DFT-r2SCAN gives the (112̄0) surface of rhombohedral CuCoTi₂Sb₂ (space group R3m) (8.4 Å film) (remark: doubtful: it includes the strain energy of another functional's geometry) a surface energy per unit area of 1.06 J m⁻².
MACE-MPA-0 (machine-learned potential) gives a neutral O vacancy (site 3 of 7) in Mg2Zn5O7 (space group R3m) (42-atom cell, from the pure elements) an energy of formation of 4.27 eV.
PBE+D3(BJ) predicts that a P_Se center (site 3 of 4) in trigonal MoW₃Se₄Te₄ (space group P3m1) (1 in 12) has a unit cell dimension a of 3.390 Å, a unit-cell parameter c of 26.20 Å, an average of the 3 shortest interatomic distances from the doping site of 2.428 Å and a ΔV_atom/V_atom of -1.047 %.
DFT-PBEsol predicts that an Agᵢ⁰ center in monoclinic Cu₇AgO₄ (space group P2/m) (24-atom cell) has a largest atomic shift in the host crystal of 1.229 Å.
rev-vdW-DF2 gives a Pb_Bi center (site 2 of 2) in trigonal Bi₄SnTe₇ (space group P3̄m1) (8.33% Pb) a theoretical widest band gap in the vicinity of the Fermi level of 0.280 eV and a theoretical HOMO-LUMO gap of 0.000 eV.
PBE+D3(BJ) gives In2TeSe (space group R3m) a ΔH_f of -0.36 eV per atom.
DFT-PBEsol gives the (112̄0) surface of trigonal Zn₂CdSeTe₂ (space group P3m1) (8.5 Å film) an E_vac − E_CBM of 3.79 eV.
DFT-PBE gives trigonal Al₃Y₂LaO₉ (space group P3̄m1) a hole effective mass (harmonic mean over directions) of 0.820 m₀.
DFT-r2SCAN gives the (112̄0) surface of rhombohedral YNaS₂ (space group R3̄m) (5.9 Å film) a surface energy per unit area of 1.04 J m⁻².
AM05 predicts that a C_Ge center (site 4 of 6) in triclinic Ge₆STe₅ (space group P1) (1 in 12) (remark: doubtful: it includes the strain energy of another functional's geometry) has an energy of substitution of 4.05 eV.
DFT-PBEsol gives the (001) surface of NaCl-type GdSb (15.3 Å film) (remark: doubtful: it includes the strain energy of another functional's geometry) a surface energy per unit area of 0.63 J m⁻².
DFT (LDA) gives the (11-20) surface of TiWC2 (space group R-3m) (9.1 Å film) a work function φ of 4.53 eV.
rSCAN gives the (112̄0) surface of rhombohedral BiTlS₂ (space group R3̄m) (6.1 Å film) (remark: doubtful: it includes the strain energy of another functional's geometry) a surface energy per unit area of 0.57 J m⁻².
As measured, CuCl (P63mc) has a volume of 21.25 Å³/atom (diffraction). PW91 predicts that wurtzite CuCl (space group P6₃mc) has a mean atomic volume of 20.2 Å³ per atom.
rev-vdW-DF2 predicts that a neutral Pt vacancy (next to 1 S and 5 Se) in Pt3S2Se4 (space group C2/m) (27-atom cell, from the pure elements) (remark: doubtful: the cell, or its vacuum, may be too small for this result) has an energy of formation of 2.22 eV.
DFT-PBEsol gives the (010) surface of orthorhombic GeSiO₄ (space group Pmn2₁) (17.3 Å film) a surface energy per unit area of 0.89 J m⁻².
SevenNet-0 (machine-learned potential) predicts that rhombohedral HfSnO₃ (space group R3̄) (remark: doubtful: it includes the strain energy of another functional's geometry) has a ΔH_f of -2.61 eV per atom.
DFT-PBEsol gives the (100) surface of MnFeNi2 (space group I-4m2) (5.2 Å film) (remark: not the ground state) a magnetic moment per atom of 1.93 μ_B/atom.
PBE+D3(BJ) gives molybdenum-site vanadium in trigonal MoWS₃Se (space group P3m1) (1 in 4) a theoretical widest band gap in the vicinity of the Fermi level of 0.637 eV and a theoretical HOMO-LUMO gap of 0.000 eV.
DFT-r2SCAN predicts that a Zr_Sc center (site 2 of 2) in rhombohedral RuSc₂LaO₆ (space group R3) (12.5% Zr) (remark: doubtful: the cell isn't fully relaxed) has a theoretical widest band gap in the vicinity of the Fermi level of 1.113 eV and a theoretical HOMO-LUMO gap of 0.422 eV.
DFT-PBEsol predicts that trigonal WSiC₂ (space group P3m1) has a unit cell dimension a of 3.094 Å and a unit-cell parameter c of 16.64 Å.
DFT-r2SCAN predicts that a Bi_Sb center in orthorhombic AgLi₂Sb (space group Cmcm) (1 in 8) (remark: doubtful: it includes the strain energy of another functional's geometry) has an energy of substitution of 0.42 eV.
In experiments on bulk Cu2Sb (P4/nmm), the band gap is 0 eV (a metal, no gap). r2SCAN+SOC gives the (001) surface of cuprostibite (Cu₂Sb) (18.4 Å film) a theoretical E_g of 0.00 eV.
PBE+D3(BJ) gives the (112̄0) surface of trigonal Cd₂SSe (space group P3m1) (4.2 Å film) (remark: doubtful: it includes the strain energy of another functional's geometry) a surface energy per unit area of 0.50 J m⁻².
DFT-PBEsol gives L12 NiFe₃ (remark: doubtful) a magnetic moment per atom of 1.50 μ_B/atom.
DFT-PBEsol gives a Ga_Ge center in tetragonal Ru₂GeSi (space group P4/mmm) (1 in 8) a unit cell dimension a of 2.949 Å, a unit-cell parameter c of 5.933 Å, an average of the 8 shortest interatomic distances from the doping site of 2.604 Å and a ΔV_atom/V_atom of -0.090 %.
DFT-PBE predicts that the (112̄0) surface of trigonal Al₂InSb₃ (space group P3m1) (9.0 Å film) has an E_vac − E_VBM of 4.77 eV.
When bulk InTe (tetragonal TlSe-type, I4/mcm) is measured, the band gap is 0.4 eV (77 K, scanning tunnelling spectroscopy). DFT-HSE06 predicts that the (110) surface of monoclinic InTe (space group C2/m) (16.6 Å film) has a theoretical direct band gap of 0.948 eV.
MACE-MPA-0+D3(BJ) (machine-learned potential) predicts that the (010) surface of NaNO2 (space group Imm2) (13.5 Å film) has a surface energy per unit area of 0.56 J m⁻².
DFT-PBE gives the (001) surface of rutile-type VF₂ (8.2 Å film) a surface energy per unit area of 0.95 J m⁻².
DFT-PBE gives a Sb_In center in cubic In₂Pt (space group Fm3̄m) (1 in 16) an energy of substitution of 0.17 eV.
LAK predicts that an As_Si center (site 1 of 4) in monoclinic MoW₃Si₈ (space group P2/m) (6.25% As) has a DOS within ~0.4 eV of E_F of 0.155 states/eV per atom.